Calculated properties

crystal & symmetry & case & theory & remark & result & measured \\
\hline
Na4AuIBrCl & P2/m & +1.6% uniaxial strain along [001], other dimensions held & r²SCAN & - & static dielectric constant κ 7 & - \\
tetragonal WInAl$_{2}$ & I4/mmm, no. 139 & - & MACE-MPA-0 (machine-learned potential) & doubtful: the cell is unstable against strain in DFT & elastic constant C$_{11}$ 178.1 GPa; elastic constant C$_{12}$ 191.7 GPa; elastic constant C$_{13}$ 86.34 GPa; elastic constant C$_{33}$ 242.2 GPa; elastic constant C$_{44}$ 58.66 GPa & - \\
rhombohedral PbSc$_{2}$SnO$_{6}$ & R3, no. 146 & - & HISS & - & cell volume per atom 13 Å3/atom & - \\
rhombohedral V$_{2}$AlC & R$\bar{3}$m, no. 166 & - & HSE & without LO-TO splitting & highest-frequency Γ mode without LO–TO splitting 732 cm⁻¹ & - \\
orthorhombic Co$_{4}$Al$_{3}$Ge & Pmmm, no. 47 & - & PBEsol+SOC & - & magnetic moment per atom 0.2 μB/atom & - \\
rhombohedral Mg$_{5}$ZnO$_{6}$ & R32, no. 155 & - & M06-SX & - & calculated smallest direct gap 4.834 eV & - \\
trigonal ordered Mg$_{0.5}$Cd$_{0.25}$Hg$_{0.25}$Te & P3m1, no. 156 & -1% biaxial strain in the (0001) plane & WC & - & strain energy 1.559 meV atom⁻¹; average in-plane normal stress (+ tensile, − compressive) -0.680 GPa & - \\
orthorhombic AgI & Cmme, no. 67 & - & GW (G0W0@HSE06) & - & calculated smallest direct gap 3.955 eV & AgI (P63mc): band gap 2.8 eV \\
tetragonal NaAlI$_{4}$ & I$\bar{4}$, no. 82 & - & PET-OMAD-S+D3(BJ) (machine-learned potential) & without LO-TO splitting & highest-frequency Γ mode without LO–TO splitting 337 cm⁻¹ & - \\
trigonal SrBi$_{2}$S$_{6}$ & P$\bar{3}$1m, no. 162 & -1% uniaxial strain along [1-100] & r²SCAN & - & cell volume per atom 28 Å3/atom & - \\
hexagonal LaSbAs & P$\bar{6}$m2, no. 187 & - & GGA-PBEsol & - & cell volume per atom 27 Å3/atom & - \\
orthorhombic Nb$_{3}$V & Cmcm, no. 63 & - & r²SCAN & - & cell volume per atom 17 Å3/atom & - \\
hexagonal Mg$_{4}$PtCuGe$_{2}$ & P$\bar{6}$m2, no. 187 & - & BEEF-vdW & - & cell volume per atom 18 Å3/atom & - \\
NiAs-type SnCu & P6$_{3}$/mmc, no. 194 & +4.5% shear strain between [0001] and [11-20] & r²SCAN & - & mean nearest-neighbour (NN) spacing 2.582 Å; shortest Sn nearest-neighbour distance 2.657 Å; distance from tin to the furthest atom in its first coordination sphere 2.743 Å & - \\
monoclinic ordered Ba$_{0.5}$Sr$_{1.5}$MgAs$_{1.5}$P$_{0.5}$ & Cm, no. 8 & - & HSE & - & calculated E$_{gap}$ 1.7 eV & - \\
hexagonal PtRh & P$\bar{6}$m2, no. 187 & - & mBEEF & - & cell volume per atom 14 Å3/atom & - \\
rhombohedral WAu$_{5}$ & R32, no. 155 & - & EAM (force field) & - & elastic constant C$_{44}$ 24.08 GPa; polycrystalline Poisson's ratio ν (Hill average) 0.415; polycrystalline longitudinal sound velocity 3.311 km/s; polycrystalline shear wave velocity 1.261 km/s; θ$_{D}$ from the mean sound velocity 164.6 K & - \\
tetragonal LuHfTaO$_{6}$ & P4$_{2}$nm, no. 102 & - & TM & - & calculated smallest direct gap 3.692 eV & - \\
tetragonal Cs$_{2}$MoOF$_{5}$ & I4mm, no. 107 & - & PBEsol0 & - & elastic constant C$_{44}$ 5.31 GPa; largest single-site spin moment (m$_{max}$) 0.524 μ_B; polycrystalline Poisson's ratio ν (Hill average) 0.333; polycrystalline longitudinal sound velocity 2.308 km/s; polycrystalline shear wave velocity 1.156 km/s; θ$_{D}$ from the mean sound velocity 140.4 K & - \\
InHOSe & P21/m & - & r²SCAN & - & avg. NN distance (Se) 2.443 Å & - \\
cubic RuCuIr$_{2}$ & Fm$\bar{3}$m, no. 225 & - & r²SCAN & - & density ρ 16.27 g/cm3; mean nearest-neighbour (NN) spacing 2.630 Å; lattice parameter a 6.075 Å; ⟨d$_{NN}$⟩ (Ir site, 8-fold coordination) 2.630 Å & - \\
trigonal GaPSiTe & P3m1, no. 156 & - & r²SCAN+rVV10 & - & harmonic mean of the directional hole effective masses 0.354 m_e & - \\
monoclinic Mg$_{2}$CdTe$_{3}$ & Cc, no. 9 & - & PBEsol+D3 & doubtful: it includes the strain energy of another functional's geometry & ΔH$_{f}$ -0.6 eV atom⁻¹ & - \\
B2 CoAl & - & +1% biaxial strain in the (111) plane & HSE & - & cell volume per atom 11 Å3/atom & - \\